crystal & space group & system & experiment & theory & remark & result \\
\hline
Ag$_2$RbSe$_2$Tl & No. 12 & - & - & r2SCAN & - & orientationally averaged effective hole mass (harmonic average) 0.463 m₀; configurational energy relative to the ordered P$\bar{3}$m1 structure containing 25% unlike pairs 10.24 meV atom⁻¹ \\
Hf$_3$In$_3$Ti$_2$ & No. 71 & - & - & r2SCAN+SOC & doubtful: it includes the strain energy of another functional's geometry & heat of formation -0.22 eV atom⁻¹ \\
C$_2$N$_2$Te$_2$ & No. 19 & - & - & MN12-SX & - & computed direct gap E$_g$,dir 2.990 eV \\
CuPt$_2$Zn & No. 139 & - & - & HSEsol & - & computed energy gap 0.00 eV \\
S$_5$Te$_3$W$_3$Zr & No. 156 & - & - & SCAN+rVV10 & - & electronic DOS in a window of about ±0.4 eV centered on the Fermi energy 0.280 states/eV per atom \\
Cu2ZnGeTe4 & I-4 & - & - & HSE12 & - & computed direct gap E$_g$,dir 1.005 eV \\
Au$_6$CoMnPd & No. 8 & - & - & HSE06 & doubtful: the cells may be in different spin or electronic states, so their differences needn't come from the stated change & electronic DOS in a window of about ±0.2 eV centered on the Fermi energy 0.236 states/eV per atom; spin polarisation in the vicinity of the Fermi level -4.68 % \\
orthorhombic MgN$_2$Si & No. 33 & uniaxially strained by -0.8% along [001] & unstrained MgN2Si (wurtzite-type superstructure, orthorhombic, Pna21): band gap = 5.6 eV (powder, X-ray absorption and emission spectroscopy) & PBEsol & - & computed energy gap 4.08 eV \\
NiPtSi$_2$ & No. 26 & - & - & HISS & - & computed energy gap 0.00 eV \\
Co$_2$CrSn & No. 225 & constrained to the CrRh$_2$Sn lattice & - & PBEsol+SOC & - & magnetization M 1.02 Bohr magnetons per atom \\
Hf2S2SeTe & Cm & Cm order with 50% unlike pairs & - & rVV10 & doubtful: the gap is so narrow that the bands may be crossed or inverted & computed energy gap 0.11 eV \\
Al$_4$AsNSb$_2$ & No. 156 & constrained to the Ga$_4$NAsSb$_2$ lattice & - & PBEsol & - & electronic DOS in a window of about ±0.2 eV centered on the Fermi energy 0.182 states/eV per atom \\
MoWGe4 & F222 & - & - & LDA & doubtful: it includes the strain energy of another functional's geometry & heat of formation -0.02 eV atom⁻¹ \\
open-framework Si (Si24) & - & uniaxially strained by +1.6% along [001] & unstrained Si (Fd-3m): volume = 20.02 Å³/atom (diffraction) & MS0 & - & mean atomic volume 21.9 Å³/atom \\
CoGaHfPd & No. 216 & - & - & r2SCAN & - & electronic DOS in a window of about ±0.2 eV centered on the Fermi energy 0.294 states/eV per atom; mean magnitude of the group velocity on the Fermi surface 4.898 10⁵ m/s; spin polarisation in the vicinity of the Fermi level 34.77 %; arithmetic mean of the Voigt and Reuss shear moduli 57.44 GPa; Young's modulus (Voigt–Reuss–Hill average) 154.3 GPa; elastic stiffness constant C$_{11}$ 205.8 GPa \\
Al$_3$Cu$_3$S$_5$Se & No. 157 & - & - & r2SCAN & - & mean atomic volume 16.9 Å³/atom \\
Cr$_2$Hg$_4$Rh$_3$Ru$_3$ & No. 47 & - & - & SCAN+rVV10 & - & electronic DOS in a window of about ±0.4 eV centered on the Fermi energy 0.807 states/eV per atom; spin polarisation in the vicinity of the Fermi level 11.89 %; largest local spin magnetic moment μ$_{spin}$ 2.031 Bohr magnetons \\
Lu2CN2O2 & P63/mmc & - & - & MACE-MPA-0 (machine-learned potential) & doubtful: the cell is unstable against strain in DFT & bulk modulus 148 GPa \\
I$_2$Pb & - & 2D sheet, +1% equibiaxial in-plane strain & - & r2SCAN & - & computed energy gap 2.90 eV \\
Ni$_5$Ti & No. 194 & - & - & r2SCAN+rVV10 & - & mean atomic volume 11.3 Å³/atom \\
Si$_2$W$_3$ & No. 127 & under biaxial strain of +2% in the (001) plane, other dimensions fixed & - & r2SCAN-L & - & electronic DOS in a window of about ±0.2 eV centered on the Fermi energy 0.539 states/eV per atom \\
MgSiSr & No. 62 & - & - & LDA & doubtful: it includes the strain energy of another functional's geometry & heat of formation -0.45 eV atom⁻¹ \\
As$_2$KPb$_2$Rb & No. 156 & - & - & PBEsol & - & lowest ω$_{opt}$(Γ) (< 0 if imaginary) 27.48 cm-1 \\
D022 NbAl3 & I4/mmm & -2% biaxial strain in the (110) plane & unstrained NbAl3 (D0_22, I4/mmm): a = 3.842, c = 8.604 Å (polycrystal, about 0.6 at.% Ni dissolved, X-ray diffraction); unstrained NbAl3 (tetragonal, I4/mmm): density = 4.46 g/cm³ (theoretical density) & r2SCAN & - & a 3.807 angstrom; cell parameter along the c axis 8.406 angstrom; theoretical density 4.741 g/cm^3; ⟨d$_{NN}$⟩ 2.657 angstrom; minimum first-shell coordination distance d$_{min}$ of Al 2.657 angstrom; maximum first-shell Al–neighbour separation r$_{max}$ 2.835 angstrom \\
Al$_2$FeIr$_2$MnTi$_2$ & No. 115 & - & - & SCAN+rVV10 & - & computed energy gap 0.00 eV \\
ordered YTe$_{0.5}$S$_{0.5}$ & No. 160 & - & - & PET-MAD-S 1.6 (machine-learned potential) & without LO-TO splitting & top zone-centre optical mode 291 cm-1 \\
RuY & No. 221 & uniaxially strained by -0.75% along [111] & - & MN12-SX & - & computed energy gap 0.00 eV \\
AuC$_2$Fe$_4$Ge & No. 187 & - & - & r2SCAN & - & elastic stiffness constant C$_{44}$ -14.71 GPa; largest local spin magnetic moment μ$_{spin}$ 1.877 Bohr magnetons \\
Al$_5$InP$_3$Sb$_3$ & No. 156 & -0.8% (0001) biaxial strain & - & PBEsol & - & electronic DOS in a window of about ±0.4 eV centered on the Fermi energy 0.101 states/eV per atom; E(ε) − E(0) 1.237 meV atom⁻¹; average in-plane normal stress (+ tensile, − compressive) -1.001 GPa \\
As4Te2S & R-3m & - & - & PET-OMat-S+D3(BJ) (machine-learned potential) & doubtful: it relaxed to a cell whose proportions differ from the given one's by over 8% & lowest ω$_{opt}$(Γ) (< 0 if imaginary) 49.55 cm-1 \\
GaIrLiNi & No. 216 & constrained to the MgIrNiGa lattice & - & PBEsol & - & bulk modulus 104 GPa \\
KAgPtF6 & P312 & +1% biaxial strain in the (0001) plane & - & r2SCAN & - & (0001) out-of-plane strain -2.051 % \\